Simulation summary

Formula & Symmetry & System & Method & Remark & Result & expt. \\
\hline
monoclinic RbPBr6 & C2/m, monoclinic & under biaxial strain of +3% in the (001) plane, other dimensions fixed & PBEsol & - & lowest zone-centre optic mode frequency (negative when imaginary) 21.47 cm^-1 & - \\
tetragonal Ba2As & I4/mmm, tetragonal & - & PBEsol & doubtful & a 4.904 Å & a = 5.13, c = 17.36 Å (diffraction) \\
trigonal LaZrSbO6 & P312, trigonal & - & r²SCAN+D3(BJ)-ATM & - & static dielectric constant κ 17.8 & - \\
tetragonal Ti4MoPd & P4/mmm, tetragonal & - & MACE-MPA-0 (machine-learned potential) & doubtful: the cell is unstable against strain in DFT & bulk elastic modulus 144 GPa & - \\
tetragonal SnGe7 & P-4m2, tetragonal & - & r2SCAN & - & a 4.093 Å; c 11.61 Å; crystallographic density Dx 5.357 g/cm^3; mean distance to the closest neighbouring atom 2.493 Å & - \\
HfSnTiSe6 & Cm & - & LDA & doubtful: it includes the strain energy of another functional's geometry & formation energy per atom -0.87 eV atom⁻¹ & - \\
rock-salt InP & Fm-3m & +1% biaxial strain in the (110) plane, other dimensions held & HSE06 & without LO-TO splitting & highest optical phonon frequency at Γ 144 cm^-1 & unstrained InP (zinc blende (B3), F-43m): highest zone-centre phonon = 306.9 cm⁻¹ (confocal micro-Raman) \\
monoclinic Pt5In & P2/m, monoclinic & - & optB86b-vdW & - & calculated electronic band gap 0.00 eV & - \\
rhombohedral YCuSe2 & R-3m, rhombohedral & - & rev-vdW-DF2 & without LO-TO splitting & highest optical phonon frequency at Γ 302 cm^-1 & - \\
tetragonal LaCoAl5 & P4/mmm, tetragonal & at 4.5 GPa & AM05 & - & volume 17.3 A^3/atom & - \\
monoclinic LiO (lithium peroxide) & C2/m, monoclinic & -1.2% axial strain in the [010] direction & SCAN & - & volume 8.7 A^3/atom & unstrained LiO (P63/mmc): volume = 8.37 Å³/atom (diffraction) \\
tetragonal Mn4Al3Si & P4/mmm, tetragonal & under biaxial strain of +2.25% in the (001) plane, other dimensions fixed & LDA & - & total magnetic moment per atom 0.75 μB/atom & - \\
orthorhombic Na2Ag2Al & Immm, orthorhombic & - & PET-OMAD-S (machine-learned potential) & - & modulus of rigidity (Hill average) 13.55 GPa; isotropic Young's modulus in the Voigt–Reuss–Hill (VRH) scheme 35.76 GPa; VRH Poisson's ratio 0.320; polycrystalline longitudinal sound velocity 3.465 km/s; polycrystalline shear wave velocity 1.784 km/s; Debye characteristic temperature from elastic data 210.6 K & - \\
monoclinic K2HfCl2I4 & C2/m, monoclinic & +2.4% axial strain in the [001] direction & r2SCAN & - & ε∞ (isotropic average) 3.457; long-wavelength refractive index n∞ averaged over polarisation directions 1.859 & - \\
ZrSnTi2Te8 & C2/m & - & vdW-DF3-opt1 & - & volume 28.9 A^3/atom & - \\
CaSnC4N4S4 & C2 & - & PET-OMAD-S (machine-learned potential) & - & modulus of rigidity (Hill average) 15.32 GPa; isotropic Young's modulus in the Voigt–Reuss–Hill (VRH) scheme 39.05 GPa; VRH Poisson's ratio 0.274; polycrystalline longitudinal sound velocity 4.257 km/s; polycrystalline shear wave velocity 2.374 km/s; Debye characteristic temperature from elastic data 305.7 K & - \\
rhombohedral CdPb2Zn2Se5 & R3m, rhombohedral & - & r2SCAN & - & formation energy per atom -0.62 eV atom⁻¹ & - \\
chalcopyrite zinc tin arsenide & - & (001) in-plane biaxial strain of +1% & HSE12s & - & calculated electronic band gap 0.73 eV & unstrained ZnSnAs2 (I-42d): band gap = 0.73 eV \\
Cs4AuBr3 & Cmmm & - & LDA (VWN) & doubtful & directional harmonic mean hole mass ⟨1/mh*⟩⁻¹ 2.135 m₀ & - \\
SOCl2 & P21/m & at 4 GPa & LDA & - & calculated electronic band gap 2.68 eV & - \\
rhombohedral SrAgNiZn & R3m, rhombohedral & using the SrIrNiZn cell parameters & BEEF-vdW & - & electronic density of states near the Fermi level (within about 0.2 eV) 0.433 states/eV per atom; mean magnitude of the group velocity on the Fermi surface 5.008 10⁵ m/s & - \\
monoclinic HfZr2TiO8 & Pm, monoclinic & (001) in-plane biaxial strain of +1% & PBEsol & - & energy difference ΔE with respect to the unstrained lattice 1.184 meV per atom; average in-plane stress (tensile positive) 0.965 GPa & - \\
tetragonal MoZn2Al & P4/mmm, tetragonal & applied [100]–[001] shear of +1.5% & r2SCAN & - & mean distance to the closest neighbouring atom 2.661 Å; shortest bond length from Zn to its first coordination sphere 2.661 Å; largest Zn–ligand distance in the first coordination shell 2.772 Å & - \\
orthorhombic RuCuAl & Fmmm, orthorhombic & - & LDA & - & electronic density of states near the Fermi level (within about 0.2 eV) 0.554 states/eV per atom & - \\
rhombohedral Ti2InN & R3m, rhombohedral & - & HSE06 & without LO-TO splitting & highest optical phonon frequency at Γ 582 cm^-1 & - \\
L21 MnFe2Ge & - & - & RPA@PBEsol & doubtful: it includes the strain energy of another functional's geometry & formation energy per atom -0.08 eV atom⁻¹ & - \\
tetragonal RbKCdO2 & I4mm, tetragonal & - & LDA & without LO-TO splitting & highest optical phonon frequency at Γ 650 cm^-1 & - \\
monoclinic Zn3SiGe2P6 & C2, monoclinic & - & PBEsol & - & polycrystalline longitudinal sound velocity 6.255 km/s; polycrystalline shear wave velocity 3.603 km/s; Debye characteristic temperature from elastic data 443.9 K & - \\
Ca2Cu2AsSb & P-6m2 & - & HSE06 & doubtful & calculated electronic band gap 0.39 eV & - \\
trigonal RbLi2ScSb2 & P-3m1, trigonal & - & SG4 & - & lowest zone-centre optic mode frequency (negative when imaginary) 57.11 cm^-1 & - \\
rhombohedral Al5P2Sb3 & R3m, rhombohedral & - & PBEsol & - & conduction-band effective mass 0.15 m₀ & - \\
orthorhombic Zr3CuAu5Al3 & Imm2, orthorhombic & - & N12 & - & volume 17.3 A^3/atom & - \\